We ran PBEsol on TlSc₂PAs₂ (P-6m2) and found that its calculated density is 4.931 g cm⁻³, its average distance from each atom to its closest neighbor is 2.584 Å, its lattice parameter a is 4.519 Å, its c-axis length is 9.047 Å and its average distance from the Tl site to its 3 nearest neighbors is 2.609 Å.
When L12 Cu₃Pd (+1% equibiaxial strain in (001)) is calculated with PBEsol, the lowest zone-center optical phonon frequency (negative if imaginary) is 149.0 cm^-1.
We ran HSE06@PBE on InHF₂ (P4/mmm) (-1.6% equibiaxial strain in (001)) and found that its computed E_gap is 2.4 eV.
We ran r2SCAN+D3(BJ) on ZrHfSe₃Te (P3m1) (-0.5% equibiaxial strain in (0001)) and found that its volume per atom is 26 Å3/atom.
We ran PBEsol on NiPt₃Fe₂ (P2/m) (strained +3% in shear between [001] and [010]) and found that its average DOS within approximately ±0.2 eV of the Fermi level is 0.970 states/eV per atom, its spin polarization near the Fermi level is -54.41 % and its largest atomic spin magnetic moment is 3.031 Bohr magnetons.
We ran PBE on ZrHfO₄ (P-4m2) (uniaxial [100] strain of -1%) and found that its electron effective mass is 0.87 m0.
We ran MACE-MPA-0 (machine-learned potential) on Hg₃ZnS₃Te (Pmm2) and found that its lowest zone-center optical phonon frequency (negative if imaginary) is -140.1 cm^-1.
When TaNb7C4N4 (C2) is calculated with r2SCAN, the heat of formation is -0.8 eV/atom.
We ran PBEsol on MoCr₂N₃ (P-62c) and found that its average DOS within approximately ±0.4 eV of the Fermi level is 0.676 states/eV per atom, its spin polarization near the Fermi level is 13.45 % and its largest atomic spin magnetic moment is 0.822 Bohr magnetons.
When AlGaY₂N₄ (Imma) (Imma configuration, 46% heteroatomic pairs) is calculated with AM05 (remark: doubtful: it includes the strain energy of another functional's geometry), the energy relative to the P2/m ordering is 8.037 meV per atom.
We ran HSE06@PBE on Ga₄GeS₈ (C2/m) and found that its computed Eg (direct) is 1.544 eV.
When SnSi₅C₆ (P3m1) (at 5 GPa) is calculated with PBEsol, the volume per atom is 11 Å3/atom.
When TiMo2TaS8 (P3m1) is calculated with r2SCAN+rVV10, the average DOS within approximately ±0.4 eV of the Fermi level is 0.263 states/eV per atom.
We ran PBE0 on GeHfO3 (Pm-3m) and found that its computed E_gap is 3.3 eV.
We ran PBEsol on NbGaC₂ (P6₃mc) (remark: doubtful: the gap is so narrow that the bands may be inverted) and found that its hole effective mass (harmonic mean over directions) is 0.677 m0.
When ZnCdO₂ (P3m1) is calculated with PBE, the energy per atom referenced to the Pmc21 structure is 36.63 meV per atom.
We ran PBE on PtBe₁₂ (I4/mmm) (uniaxial [001] strain of +1.5%) and found that its lowest zone-center optical phonon frequency (negative if imaginary) is 93.88 cm^-1.
We ran MS2 on W₂VTiN₂ (C222₁) and found that its computed E_gap is 0.0 eV.
We ran r2SCAN on lonsdaleite (C) (-0.8% equibiaxial strain in (0001)) and found that its computed E_gap is 3.5 eV. Experiment gives unstrained C (diamond, Fd-3m) a band gap of 5.47 eV.
When PbZn2Se3 (Immm) is calculated with LDA, the volume per atom is 22 Å3/atom.
When ZnCd₅S₂Se₄ (P3m1) is calculated with PBE+D3, the electron effective mass is 0.10 m0.
When HgSr (Pm-3m) is calculated with PBE, the second-order elastic constant C44 is 17.35 GPa, the νH is 0.269, the longitudinal wave velocity of the polycrystalline aggregate is 2.549 km s⁻¹, the aggregate shear-wave velocity VS is 1.433 km s⁻¹ and the θD from the mean sound velocity is 148.8 K.
When VTlBaO₄ (Pnma) is calculated with PBE+U, the total magnetic moment per atom is 0.0 μ_B/atom.
We ran PBEsol on Li2BiNbO6 (R-3) and found that its computed Eg (direct) is 1.742 eV.